Simulation summary

At the r2SCAN+rVV10 level, half-Heusler LiMgBi shows a cell volume per atom of 25.5 Å^3/atom.
At the HSE level, Sr2SiSe4 [P21] shows a computed E_g (direct) of 3.36 eV.
According to r²SCAN, orthorhombic tantalum(V) nitride [Cmcm] has a magnetic moment per atom of 0.00 μB per atom.
At the DFT code (PBEsol) level, Si: silicon with 1 B, 1 P and 1 H added, and 1 Si removed, in charge state +1, structure c67777 shows an energy difference ΔE with respect to the starting configuration of -0.24 eV.
At the DFT code (r2SCAN) level, GaN, doped with 10^19 cm⁻³ Mg, grown at 750 °C with anion share 0.7 shows an electron chemical potential at room temperature of 0.130 eV and an acceptor ionization energy of 0.218 eV.
At the VASP (PBEsol with hybrid band edges) level, diamond (C), doped with 10^19.6 cm⁻³ B, grown at 1700 °C (remark: in holes, at the solubility limit) shows a base-10 logarithm of the doping limit per cm³ of 17.76.
At the GGA-PBE level, the (001) surface of CsBaRu4P4 [P4/mmm] shows an E_surf of 0.26 J m-2.
At the r²SCAN level, orthorhombic Cs₃SbO₄ [Pmmn] shows a heat of formation of -1.70 eV per atom.
According to Quantum ESPRESSO (ultrasoft), the Ru/Co₃/Ru₁/Ag₁ stack under +0.5% strain has a φ of 4.81 eV and a work of separation of the capping layer of 5.94 J m-2.
At the r²SCAN level, orthorhombic TaNi₆Sn [Pmm2] shows a heat of formation of -0.19 eV per atom.
At the r2SCAN+rVV10 level, Pb2(BO3)Br [P321] shows a heat of formation of -1.79 eV per atom.
According to r²SCAN, cubic Zn₄P₆N₁₂Te [I4̄3m] has a magnetic moment per atom of 0.00 μB per atom.
According to our DFT code (LDA), the TaC electrode on a bilayer dielectric of 2.1-nm-thick HfO₂ and 0.5-nm-thick SiO₂ with 1 fluorine and 2 nitrogen atoms in the oxygen plane has a threshold voltage of -0.122 V, a decimal logarithm of the gate-oxide leakage current density of -2.21 A/cm², an areal carrier density in the channel of 15.0 10¹²/cm², a metal gate EWF of 4.08 eV and a separation work of 4.52 J m-2.
According to r2SCAN+rVV10, cubic LiMgPtIn [F4̄3m] has a cell volume per atom of 16.6 Å^3/atom.
At the r²SCAN level, rhombohedral Sc₂CO [R3̄m] shows a mass per unit volume of 4.09 g/cc, a cohesion energy of 6.75 eV per atom and a DOS at the Fermi level of 0.02 per eV per atom.
At the vdW-DF-cx level, monoclinic SrGeCl₄ [P2/c] shows a heat of formation of -1.79 eV per atom.
At the r2SCAN+rVV10 level, a (111)-oriented surface of cubic Pd₃Tl [Pm3̄m] shows a WF of 4.79 eV.
At the HSE level, tetragonal BaCu₄Se₃ [P4/mmm] shows a computed bandgap of 0.89 eV.
According to r²SCAN, ZrO2: monoclinic ZrO2 with 1 Nb added, and 2 O and 1 Zr removed, in charge state +2, structure 6c306d has an energy difference ΔE with respect to the starting configuration of -0.53 eV.
At the r2SCAN+rVV10 level, orthorhombic K₂PdTe₂ [Immm] shows a magnetic moment per atom of 0.00 μB per atom.
At the r2SCAN+rVV10 level, a (101)-oriented surface of tetragonal Cs₃BN₂ [I4/mmm] (remark: may be polar) shows an E_surf of 0.31 J m-2.
According to GGA-PBE, orthorhombic Nd₂NiPbSb [Pmm2] has a mass per unit volume of 8.11 g/cc, an energy above the convex hull of competing phases of 39 meV atom⁻¹ and a DOS at the Fermi level of 0.67 per eV per atom.
According to r²SCAN, Ni4Sb [C2/m] has an energy above the convex hull of competing phases of 48 meV atom⁻¹ and a DOS at the Fermi level of 0.83 per eV per atom.
According to VASP (PBEsol with hybrid band edges), germanium grown at 450 °C with beryllium and carbon doping concentrations of 10^20.21 and 10^15 cm⁻³ has a log10 of the hole concentration in cm⁻³ of 19.70, a log10 of the compensating charge concentration in cm⁻³ of 12.26 and a μ − μ_sat of 1.39 eV.
According to r²SCAN, CoNi3B4 [Amm2] has a computed bandgap of 0.00 eV.
At the GGA-PBE level, a (100)-oriented surface of cubic PdCu₇ [Fm3̄m] shows an E_surf of 1.47 J m-2.
At the r2SCAN+rVV10 level, NaCl-type cerium nitride shows a heat of formation of -1.75 eV per atom. In the lab, it shows a formation enthalpy of -326.4 kJ/mol (298 K).
According to r2SCAN+D4, TiNI [R-3m] has a cell volume per atom of 18.6 Å^3/atom. In experiments on TiNI (Pmmn), the volume is 20.68 Å³/atom (diffraction).
At the r²SCAN level, tetragonal PbZnF₄ [I4₁/a] shows a magnetic moment per atom of 0.00 μB per atom.
According to r²SCAN, MoNiB [Pnma] has a magnetic moment per atom of 0.00 μB per atom.
At the r²SCAN level, tetragonal RhIr₄CuIn₂B₂ [P4/mbm] shows a Wulff-shape surface energy Σγ_hkl A_hkl/ΣA_hkl of 1.69 J m-2, a surface area fraction of the dominant form on the equilibrium crystal shape of 37 %, a degree of flatness of the equilibrium particle shape of 1, an elongation of the Wulff polyhedron of 1.09, a sphericity (Wulff construction) of 0.96 and a formation energy of a 5 nm nanoparticle of -0.034 eV per atom.
According to r²SCAN, hexagonal ScOsSi [P6̄2m] has a cell volume per atom of 15.3 Å^3/atom.